Formula, Symmetry, System, Functional, Remark, Result, experimental value
ordered AgCl₀.₆I₀.₄, "Immm, No. 71", ε_biax = +1% in the (001) plane, DFT (PBEsol), -, V/N 23.0 A^3/atom, -
ordered TiSi₀.₅Ge₀.₅, "Pmma, No. 51", ε_biax = +4.5% in the (100) plane, DFT-LDA, -, density of electronic states g(E) within roughly 0.2 eV on either side of the Fermi level 0.401 states/eV per atom; strain energy E_s 25.44 meV per atom; mean biaxial stress (tension positive) 5.757 GPa, -
ZnCd₂Se₃, "I4̄m2, No. 119", ε_biax = +1% in the (001) plane, DFT (PBE), -, electron effective mass 0.06 m0, -
GaSc₂YN₄, "C2/m, No. 12", -, DFT (PBEsol), -, ΔH_f -1.44 eV/atom, -
L10 ZnPt, -, "(001) in-plane biaxial strain of +2%, no out-of-plane cell relaxation", DFT-LDA, doubtful, mean biaxial stress (tension positive) 8.943 GPa, -
B4 MgO, -, P = 1.5 GPa, HSE06@PBE, -, computed minimum direct energy gap 5.068 eV, MgO (Fm-3m) at ambient pressure: band gap 7.7 eV (approximate)
half-Heusler BiNiY, "F4̄3m, No. 216", ε_biax = +3% in the (001) plane, PET-OMAD-S (machine-learned potential), without LO-TO splitting, ω_max(Γ) 181 cm-1, -
W2PtAl5, P4/mmm, -, DFT (PBE), -, density of electronic states g(E) within roughly 0.2 eV on either side of the Fermi level 0.529 states/eV per atom, -
3C-SiC, "F4̄3m, No. 216", ε_biax = +2% in the (111) plane, DFT (PBE), -, V/N 10.9 A^3/atom, unstrained SiC (F-43m): volume 10.35 Å³/atom (diffraction)
Al₂CoRu, "I4/mmm, No. 139", -1% axial strain in the [100] direction, MACE-MPA-0 (machine-learned potential), -, V/N 12.6 A^3/atom, -
VTa₃O₁₀, "Pm, No. 6", -, DFT (r2SCAN), -, harmonic average of the effective mass of holes over crystal directions 2.949 m0, -
ordered PbS₀.₂Te₀.₈, "I4/mmm, No. 139", -, GFN1-xTB (tight binding), -, bulk modulus 93 GPa, -
Pd3NiGe4, Pm, -, RPBE, -, computed electronic band gap 0.00 eV, -
bcc Mo, -, ε_biax = +0.75% in the (001) plane, RPBE, -, density of electronic states g(E) within roughly 0.2 eV on either side of the Fermi level 0.629 states/eV per atom; mean carrier speed at the Fermi energy 7.777 10⁵ m/s, -
LiBeAs, P4/nmm, +2.25% biaxial strain in the (110) plane, GW (G0W0 from PBE), -, computed minimum direct energy gap 2.060 eV, -
anti-CdCl2-type Cs₂O, -, ε_biax = -1% in the (0001) plane, DFT (PBEsol), -, perpendicular strain ε_⊥ along the (0001) normal 1.168 %, -
Al₂Nb₃TiC₂, "P3̄m1, No. 164", ε_biax = +2% in the (0001) plane, DFT (PBEsol), -, density of electronic states g(E) within roughly 0.4 eV on either side of the Fermi level 0.408 states/eV per atom, -
WMoS3Se, P3m1, -, DFT (r2SCAN), -, computed minimum direct energy gap 1.748 eV, -
MnFeCoNi, Pmm2, -1.6% biaxial strain in the (001) plane, r2SCAN+rVV10, -, magnetization M 2.07 μB/atom, "unstrained MnFeCoNi (fcc, Fm-3m): saturation moment per atom 0.19 μB (as-cast, not at 0 K)"
ScInS₃, "P6₃/mmc, No. 194", -, DFT (PBE), without LO-TO splitting, ω_max(Γ) 394 cm-1, -
Pt2Te3, R-3m, -, PBE+D3(BJ), -, V/N 23.3 A^3/atom, volume 23.54 Å³/atom (diffraction)
Ga₂SnO₄, "Ama2, No. 40", -, GFN1-xTB (tight binding), doubtful: it relaxed to a cell whose proportions differ from the given one's by over 8%, V/N 13.1 A^3/atom, -
ordered ZnSn₀.₅Si₀.₅O₃, "R3, No. 146", ε_biax = +1.2% in the (0001) plane, mBJ, doubtful, harmonic average of the effective mass of holes over crystal directions 3.008 m0, -
SnZrS₄, -, atomically thin sheet, GLLB-SC, -, electron effective mass 0.34 m0, -